Calculated properties

NbWB2 (Amm2) by AM05 → mean atomic volume 10.7 Å³/atom
PuSi2 (Cmmm) by DFT-r2SCAN → mean atomic volume 18.6 Å³/atom; vs experimental value: PuSi2 (I41/amd): volume 17.99 Å³/atom (diffraction)
Na2H11PO8 (Pmn2_1), uniaxial strain ε = +1.5% along [100] by r²SCAN+D3(BJ) → maximum distance from H to its first-shell neighbors 1.411 Å, mean transverse normal strain -0.405 %
In3Ga3PSb5 (Pmm2) by DFT-HSE06 → average DOS within approximately ±0.4 eV of the Fermi level 0.333 states/eV per atom
YFeIn (C2/m) by DFT-r2SCAN → E_f -0.18 eV per atom
Zr3Pt4P4 (I-42m) by DFT-PBEsol (remark: doubtful) → static k value 20.6
MgVO2 (C2/m) by DFT-PBEsol → G_Hill 109.5 GPa, isotropic Young's modulus in the Voigt–Reuss–Hill (VRH) scheme 268.8 GPa, Hill-averaged Poisson ratio 0.227, polycrystalline longitudinal elastic wave velocity v_l 8.046 km/s, polycrystalline transverse sound velocity 4.779 km/s, Debye temperature derived from elastic moduli 749.6 K
Pd2Co3Pt2Ni (I-4m2), (100) in-plane biaxial strain of +1.5%, no out-of-plane cell relaxation by DFT-r2SCAN (remark: doubtful: the cells may differ in a second way, such as a distortion that only some of them made, so their differences needn't come from the stated change) → average DOS within approximately ±0.2 eV of the Fermi level 1.008 states/eV per atom
CaAuSb (P6_3mc), (10-10) plane strained biaxially by +2.4% by DFT-r2SCAN → strain energy per atom 7.135 meV per atom, mean in-plane stress (negative in compression) 1.858 GPa
PdB2SiO6 (R-3) by AM05+SOC → average DOS within approximately ±0.2 eV of the Fermi level 0.975 states/eV per atom
ZnGaAlS4 (I-4), -2.4% biaxial strain in the (001) plane by DFT-r2SCAN → strain energy per atom 6.009 meV per atom, mean in-plane stress (negative in compression) -1.926 GPa
Pt2Pd2Ni5 (C2/m) by DFT-PBEsol → magnetic moment per atom 0.55 Bohr magnetons per atom
MoSe2 (P-6m2), under 1.5 GPa by r²SCAN+D3(BJ) → theoretical E_g 1.21 eV; vs experimental value: MoSe2 (P-6m2): optical gap 1.54 eV (film, 1 layer, room-temperature photoluminescence)
Ni6InO8 (Fm-3m) by MACE-MPA-0 (machine-learned potential) → polycrystalline longitudinal elastic wave velocity v_l 4.871 km/s, polycrystalline transverse sound velocity 2.196 km/s, Debye temperature derived from elastic moduli 311.6 K
U2Ni3Al (P6_3/mmc) by PBEsol+SOC (remark: doubtful) → magnetic moment per atom 0.20 Bohr magnetons per atom
In2Ga2NSb3 (R-3m) by DFT-PBEsol → bulk elastic modulus 71 GPa
ZrPt3Se6Te2 (P3m1) by DFT-HSE06 → average DOS within approximately ±0.4 eV of the Fermi level 0.177 states/eV per atom
TiSi3NbC5 (P3m1) by WC → average DOS within approximately ±0.2 eV of the Fermi level 0.317 states/eV per atom
CoPtSi4 (P4/mmm) by DFT-PBEsol → mean atomic volume 14.1 Å³/atom
CrZrNbN3 (I4mm) by DFT-PBEsol → elastic tensor component C44 80.52 GPa, Hill-averaged Poisson ratio 0.286, polycrystalline longitudinal elastic wave velocity v_l 7.551 km/s, polycrystalline transverse sound velocity 4.137 km/s, Debye temperature derived from elastic moduli 627.3 K
C4H12Ag2N4O8Pt (P21/c), at 2 GPa by DD-RSH-CAM → theoretical direct band gap 4.675 eV
naquite (FeSi), (110) in-plane biaxial strain of -4.5%, no out-of-plane cell relaxation by N12 → threshold energy for strong absorption (10 per micrometer) 0.258 eV, optical reflectivity at a wavelength of 589 nm 48.33 %, n at 589 nm 3.884, Im(ñ) at 589 nm 2.493, n at 193 nm 2.688, Im(ñ) at 193 nm 2.315
NaRhAs (P2_13), at the lattice parameters of SrRhAs by DFT-HSE06 → average DOS within approximately ±0.4 eV of the Fermi level 0.473 states/eV per atom
ZrTiCo2 (Fm-3m), (111) plane strained biaxially by -2.4% by EAM (force field) → strain energy per atom 14.74 meV per atom, mean in-plane stress (negative in compression) -6.634 GPa